Pu3Sn (P4mm), +1.5% biaxial strain in the (100) plane by PBEsol → mean atomic volume 23.8 Å3/atom
SiSe (Cmc21) by r²SCAN+rVV10 → mean atomic volume 24.4 Å3/atom
NiNb (Pm-3m) by HSE06 → mean atomic volume 14.2 Å3/atom
Fe5Co2 (C2/m), +3% uniaxial strain along [010] by MACE-MPA-0 (machine-learned potential) → mean atomic volume 11.8 Å3/atom
In4Sb3PS4 (Cm) by PBEsol → mean atomic volume 25.1 Å3/atom
C2H5Cl (P21/c), at 3 GPa by r²SCAN+D4 → mean atomic volume 8.5 Å3/atom [measured: C2H5Cl (P21/c) at ambient pressure: volume 11.05 Å³/atom (120 K, diffraction)]
KH2PO3S (Cm), +1% biaxial strain in the (001) plane by PET-OMat-S (machine-learned potential) → mean atomic volume 15.3 Å3/atom [measured: unstrained KH2PO3S (Cm): volume 14.40 Å³/atom (293 K, diffraction)]
ScInCS (P2/m) by r2SCAN → mean atomic volume 16.1 Å3/atom
LuScTa2O8 (P2), +1.5% biaxial strain in the (100) plane by MACE-MPA-0 (machine-learned potential) → mean atomic volume 12.5 Å3/atom
FeCSi (C2/m), spins ferromagnetic by r2SCAN → mean atomic volume 9.5 Å3/atom
TiNiAgAl (F-43m) by HSE12 → mean atomic volume 14.3 Å3/atom
palladium(II) bromide (Pa-3) by HSE06 → mean atomic volume 22.4 Å3/atom [measured: PdBr2 (C2/c): volume 27.39 Å³/atom (diffraction)]
Mn5Au7 (C2/m) by r2SCAN → mean atomic volume 16.7 Å3/atom
KInI3 (R-3) by SevenNet-l3i5 (machine-learned potential) → mean atomic volume 47.9 Å3/atom
Mg2GaBiO6 (R3) by r2SCAN → mean atomic volume 10.9 Å3/atom
Cu3Se2 (R32), at 4 GPa by PET-MAD-S 1.6 (machine-learned potential) → mean atomic volume 16.0 Å3/atom [measured: Cu3Se2 (P-421m) at ambient pressure: volume 17.54 Å³/atom (diffraction)]
LaGaH6 (R-3m) by MACE-MPA-0 (machine-learned potential) → mean atomic volume 9.5 Å3/atom
Sc2Al3BN6 (R3) by r2SCAN → mean atomic volume 10.7 Å3/atom
Nb3WAl2C2 (P3m1) by HSE06 → mean atomic volume 14.0 Å3/atom
C6H8N2O2 (P21/c) by r²SCAN+D3(BJ) → mean atomic volume 8.4 Å3/atom [measured: volume 9.31 Å³/atom (293 K, diffraction)]
RuMn2Al3 (P4/mmm) by optPBE-vdW → mean atomic volume 13.3 Å3/atom
NiAs-type TiSe (P63/mmc), at 3 GPa by r2SCAN → mean atomic volume 16.7 Å3/atom [measured: TiSe (P63/mmc) at ambient pressure: volume 17.06 Å³/atom (diffraction)]
CuIn2Bi (R3m), at 1.5 GPa by PBEsol → mean atomic volume 23.3 Å3/atom
Ag7Cd (Fmmm) by PBEsol → mean atomic volume 17.0 Å3/atom
Cu2SnTe3 (Cc) by r2SCAN → mean atomic volume 28.7 Å3/atom
La4CuO7 (C2/m) by r2SCAN → mean atomic volume 15.1 Å3/atom
NbIrCo (P63/mmc) by HSE06 → mean atomic volume 13.6 Å3/atom
Mn2Zr2CSn2 (I4/mmm) by LDA (remark: doubtful) → mean atomic volume 15.6 Å3/atom
Hf2In2C (R-3m), +3% biaxial strain in the (0001) plane by HSE06 → mean atomic volume 20.5 Å3/atom
TiV2Mo (Immm) by MACE-MPA-0 (machine-learned potential) → mean atomic volume 14.9 Å3/atom
Ba3CaPb2O9 (P-3m1) by MACE-MPA-0 (machine-learned potential) → mean atomic volume 17.1 Å3/atom
In4AlPAs4 (Imm2) by SevenNet-0 (machine-learned potential) → mean atomic volume 27.5 Å3/atom